First-principles data

In the lab, unstrained Li6UO6 (R-3m) shows a volume of 11.35 Å³/atom (diffraction). Calculations on hexalithium uranate (Li6UO6) (R-3m) (+2% uniaxial strain along [1-100]) with DFT-r2SCAN yield a volume per atom of 11.5 Å³/atom. Calculations on Y2Zr2BiSb (yttrium zirconium bismuth antimonide) (Cmmm) with DFT-PBEsol yield a volume per atom of 25.0 Å³/atom. With DFT-PBEsol, we obtain for the Zr-Pt-Ni-Pd compound Zr4Pt2NiPd (P1) a volume per atom of 18.1 Å³/atom. Calculations on V2PdSi2 (P4/mbm) with DFT-PBEsol yield a volume per atom of 13.3 Å³/atom. Calculations on Hg4ZnSeTe4 (Cm) with DFT-r2SCAN yield a volume per atom of 32.7 Å³/atom. Calculations on the Ti-Cr compound Ti3Cr2 (R-3m) with DFT-r2SCAN yield a volume per atom of 14.5 Å³/atom. Calculations on Pb4ZnS4Te (I4/m) with DFT-PBEsol yield a volume per atom of 25.2 Å³/atom. With MACE-MPA-0 (machine-learned potential), we obtain for the Al-Ru-Cu compound Al2RuCu2 (I4/mmm) a volume per atom of 13.1 Å³/atom. With DFT-PBEsol, we obtain for W3TaB4 (Amm2) a volume per atom of 10.5 Å³/atom. Calculations on NaCl-type neptunium monophosphide with MACE-MPA-0 (machine-learned potential) yield a volume per atom of 22.1 Å³/atom. With PET-OMAD-S (machine-learned potential), we obtain for Nb5Se4 (niobium selenide) (I4/m) a volume per atom of 18.3 Å³/atom. With DFT-PBEsol, we obtain for Zr2CrIr2CuGa2 (P-4m2) a volume per atom of 15.2 Å³/atom. With DFT-r2SCAN, we obtain for Ti3VC4 (titanium vanadium carbide) (Cmmm) a volume per atom of 9.8 Å³/atom. With DFT-PBEsol, we obtain for Zr4Ru8SnGe3 (zirconium ruthenium tin germanide) (Pm-3m) a volume per atom of 15.3 Å³/atom. Calculations on Ni5Ge (nickel germanide) (C2/m) with DFT-r2SCAN yield a volume per atom of 10.9 Å³/atom. Calculations on La3Cu3Bi4 (I-43d) with DFT-PBEsol yield a volume per atom of 24.6 Å³/atom.